Computed values

* Mg3Te2S (Cc), under biaxial strain of -1.5% in the (001) plane: M05-2X theoretical E_gap 5.3 eV
* AgAcPH (P4/nmm): DFT-r2SCAN theoretical E_gap 0.3 eV
* Cu2InAlSe3S (P1): DFT-HSE06 theoretical E_gap 1.6 eV
* Y4CuIr3 (Im-3m): DFT-PBEsol theoretical E_gap 0.0 eV
* RbRhSe2 (R-3m): PBEsol+DMFT theoretical E_gap 1.2 eV
* HfS3 (P2_1/m), +2% [100] uniaxial strain: DD-RSH-CAM theoretical E_gap 2.2 eV [experiment: unstrained HfS3 (ZrSe3 type, P21/m): optical gap 2.8 eV (optical absorption)]
* LuFBr2 (Immm): HSE06+D3(BJ) theoretical E_gap 4.9 eV
* Cd6Se5Te (P3m1): TASK theoretical E_gap 1.4 eV
* NaC (Immm): DFT-HSE06 theoretical E_gap 4.8 eV
* ordered Hg0.2Zn0.8Te (I-4): DFT-HSE06 theoretical E_gap 1.8 eV
* WNi (P4/mmm), on the lattice of WIr: vdW-DF2 theoretical E_gap 0.0 eV
* LaRhP (P6_3/mmc): sX-LDA theoretical E_gap 0.0 eV [experiment: LaRhP (I41md): band gap 0 eV (a metal, no gap)]
* Li3TaO4 (C2/m), under biaxial strain of -2% in the (001) plane: DD-PBE0 theoretical E_gap 4.5 eV [experiment: unstrained Li3TaO4 (alloy, Fm-3m): band gap 4.65 eV]
* Pb4SSe2Te (R3m): PBE0 theoretical E_gap 1.4 eV
* Mo2S2SeTe (P3m1): HISS+SOC theoretical E_gap 0.0 eV
* BeZnSe2 (R3m): GLLB-SC theoretical E_gap 3.6 eV
* Ca2CuZn (R3m): HSE06+D3(BJ) theoretical E_gap 0.0 eV
* PdNi2Al (P4/mmm), -1.5% uniaxial strain along [001], other dimensions held: PBEsol+DMFT theoretical E_gap 0.0 eV
* Ta3NbC2N2 (Pmm2): DFT-PBEsol theoretical E_gap 0.0 eV
* MnRuP4 (P2/m): DFT-PBEsol theoretical E_gap 0.0 eV
* Ca2TiSnO6 (Fm-3m): HISS theoretical E_gap 5.8 eV
* BiF3 (Cmcm): rVV10 theoretical E_gap 4.6 eV
* Si2S3O (C2): WC theoretical E_gap 3.0 eV
* Sc2Se2Te (Immm): HSE12s theoretical E_gap 1.2 eV